First-principles data

As measured, CdS (P63mc) has a static permittivity of 9.12 (wurtzite, one of two values listed). We ran PBE on wurtzite CdS (P63mc) (remark: doubtful) and found that its static permittivity is 10.1. When Ba2HfZrO6 (#123) (at 1.5 GPa) is calculated with PBEsol, the static permittivity is 51.0. In experiments on CaCl2 (deformed rutile, Pnnm), the static permittivity is 10.5. We ran PBEsol on CaCl2 (#225) and found that its static permittivity is 9.8. When unstrained AlN (P63mc) is measured, the static permittivity is 8.7 (ceramic, at 1 MHz). We ran PBEsol on wurtzite AlN (#186) (+0.75% biaxial strain parallel to (0001)) and found that its static permittivity is 8.9. When AlTaO4 (#65) is calculated with PBE, the static permittivity is 50.7. As measured, CsCl (Pm-3m) has a static permittivity of 7.2. We ran PBE on CsCl (Pm-3m) and found that its static permittivity is 10.1. When unstrained PbTiO3 (P4mm) is measured, the static permittivity is 200 (ceramic, approximate). When tetragonal PbTiO3 (P4mm) (+1.5% uniaxial strain along [110]) is calculated with PBEsol (remark: doubtful), the static permittivity is 128.3. We ran PBEsol on InAlN2 (#156) (remark: doubtful) and found that its static permittivity is 11.0. Experimentally, unstrained ZnS (F-43m) has a static permittivity of 8.9 (300 K, oscillator fit to infrared reflectivity). When zinc-blende ZnS (#216) (+1.6% biaxial strain parallel to (001)) is calculated with PBEsol, the static permittivity is 9.2. We ran r²SCAN on InGa2Al3N6 (P3m1) and found that its static permittivity is 9.4. When GeSiO4 (#65) (+3% biaxial strain parallel to (001)) is calculated with PBEsol, the static permittivity is 15.8. Experimentally, unstrained SnS2 (P-3m1) has a static permittivity of 6.2 (along c). When 4H-SnS2 (#186) (+0.8% biaxial strain parallel to (0001)) is calculated with PBE+D3(BJ), the static permittivity is 15.4. When unstrained HfO2 (phase not stated) is measured, the static permittivity is 21 (approximate value). We ran PBEsol on tetragonal HfO2 ((001) plane strained biaxially by -3%, remaining dimensions unchanged) (remark: doubtful) and found that its static permittivity is 28.9. When Na2CdSe2 (Ibam) is calculated with PBEsol (remark: doubtful), the static permittivity is 19.3. We ran PBE on TiSnO4 (#30) (uniaxial strain ∥ [010]: -2.4%) and found that its static permittivity is 22.3. When SiGeN2O (P21) (-1% biaxial strain in the (100) plane) is calculated with PBEsol, the static permittivity is 6.8. Measurements on Y2O3 (Ia-3) find a static permittivity of 15 (approximate value). When Y2O3 (#167) is calculated with PBE, the static permittivity is 16.8. Experimentally, MgO (periclase, Fm-3m) at ambient pressure has a static permittivity of 9.65 (at 1 MHz). We ran PBEsol on MgO (Fm-3m) (at 5 GPa) and found that its static permittivity is 9.2. When KLuS2 (#166) (+1.5% biaxial strain parallel to (10-10)) is calculated with PBEsol, the static permittivity is 12.5. We ran PBE+D3(BJ) on HfS3 (#11) (+3% biaxial strain parallel to (001)) (remark: doubtful) and found that its static permittivity is 11.1. We ran r²SCAN on CdZn2Te3 (#156) (uniaxial strain ∥ [1-100]: +2%) (remark: doubtful) and found that its static permittivity is 10.9. We ran PBEsol on InAlO3 (P63/mmc) and found that its static permittivity is 10.3. As measured, unstrained AlSb (F-43m) has a static permittivity of 11 (300 K). When zinc-blende AlSb (-4.5% biaxial strain parallel to (001)) is calculated with PBE, the static permittivity is 13.0. When ScInN2 (#156) (-2% biaxial strain parallel to (0001)) is calculated with revPBE+D3(BJ)-ATM, the static permittivity is 12.4.